Simulation summary

Compound & Symmetry & Case & Theory & Remark & Result & lab value \\
\hline
rhombohedral Al$_{2}$AsSb & R3m & -0.75% biaxial strain in the (0001) plane & PET-OMat-S (machine-learned potential) & - & lowest optical phonon at the zone centre (negative if imaginary) 58.28 cm⁻¹ & - \\
orthorhombic TiSiO$_{4}$ (titanium orthosilicate) & Cmmm & +0.5% biaxial strain in the (010) plane & PBE0 & - & theoretical smallest direct gap 3.421 eV & - \\
rock-salt sodium fluoride & - & +2% uniaxial strain along [110] & GGA-PBE & - & volume 13.1 Å³ per atom & unstrained NaF (Fm-3m): volume 12.49 Å³/atom (341 K, diffraction) \\
orthorhombic CaAl$_{2}$HfO$_{6}$ & Imm2 & - & HSE06@PBE & - & theoretical smallest direct gap 6.053 eV & - \\
tetragonal NaAuF$_{4}$ (sodium tetrafluoroaurate) & I4/mcm & +1% biaxial strain in the (110) plane & GGA-PBEsol & - & volume 14.0 Å³ per atom & unstrained NaAuF4 (I4/mcm): volume 13.90 Å³/atom (diffraction) \\
hexagonal Ca$_{2}$SSe & P-6m2 & - & r²SCAN & - & formation energy -2.22 eV per atom & - \\
trigonal MnMoP$_{2}$ & P-3m1 & - & PET-OMat-S (machine-learned potential) & without LO-TO splitting & highest zone-center phonon frequency 443 cm⁻¹ & - \\
cubic SrTiO3 & Pm-3m & +2.4% biaxial strain in the (001) plane & GW (G0W0 from PBE) & - & theoretical band gap 3.01 eV & unstrained SrTiO3 (Pm-3m): band gap 3.2 eV (powder, photoelectrochemical photocurrent spectrum) \\
LiFe6Ge3Si & R3m & -3.6% uniaxial strain along [0001], other dimensions held & GGA-PBEsol & doubtful: it includes the strain energy of another functional's geometry & energy relative to the unstrained cell -7.651 meV/atom & - \\
monoclinic Sn$_{4}$Ge$_{2}$Se$_{3}$Te$_{3}$ & P2/m & - & rVV10 & - & formation energy -0.29 eV per atom & - \\
orthorhombic PbGe$_{9}$ & Imm2 & - & RPBE & doubtful & density of states within about 0.2 eV of the Fermi level 0.079 states/eV per atom & - \\
tetragonal NaInTe$_{2}$ & I4/mcm & - & r²SCAN & - & volume 31.6 Å³ per atom & volume 31.53 Å³/atom (diffraction) \\
orthorhombic NbPF & Cmmm & - & PET-MAD-S 1.6 (machine-learned potential) & without LO-TO splitting & highest zone-center phonon frequency 487 cm⁻¹ & - \\
monoclinic Mg$_{4}$GeSiO$_{8}$ & C2/m & - & GGA-PBE & - & volume 10.3 Å³ per atom & - \\
HfRuN2 & P-3m1 & - & PET-OMat-S (machine-learned potential) & - & volume 11.2 Å³ per atom & - \\
trigonal TiSiC$_{2}$ & P3m1 & - & SevenNet-0 (machine-learned potential) & - & volume 11.7 Å³ per atom & - \\
trigonal GaAlSb$_{2}$ & P3m1 & -1.5% biaxial strain in the (10-10) plane & GGA-PBEsol & without LO-TO splitting & highest zone-center phonon frequency 333 cm⁻¹ & - \\
trigonal GeTaCSn & P3m1 & at 6 GPa & GGA-PBEsol & - & volume 17.9 Å³ per atom & - \\
NiPt & P-6m2 & - & GGA-PBE & doubtful: it includes the strain energy of another functional's geometry & formation energy 0.03 eV per atom & NiPt (P4/mmm): formation enthalpy -19 kJ/mol (298 K, calorimetry) \\
rhombohedral molybdenum disulfide & - & -1.5% biaxial strain in the (0001) plane & PBE+D3(BJ) & - & volume 16.8 Å³ per atom & unstrained MoS2 (R3m): volume 17.68 Å³/atom (diffraction) \\
hexagonal NbReSe$_{4}$ & P-6m2 & - & PBE+D3(BJ) & - & density of states within about 0.2 eV of the Fermi level 0.752 states/eV per atom & - \\
NbPtAl2 & Pmc21 & - & GGA-PBEsol & - & volume 15.6 Å³ per atom & - \\
rhombohedral Li$_{4}$CaCdSi$_{2}$ & R-3m & - & GGA-PBE & - & density 2.836 g/cm³; mean distance to the nearest neighbour 2.714 Å; lattice constant a 4.573 Å; lattice constant c 22.93 Å; mean distance from the Si site to its 14 nearest neighbours 3.014 Å & - \\
CdZnS2 & P-4m2 & - & MACE-MPA-0 (machine-learned potential) & - & volume 23.0 Å³ per atom & - \\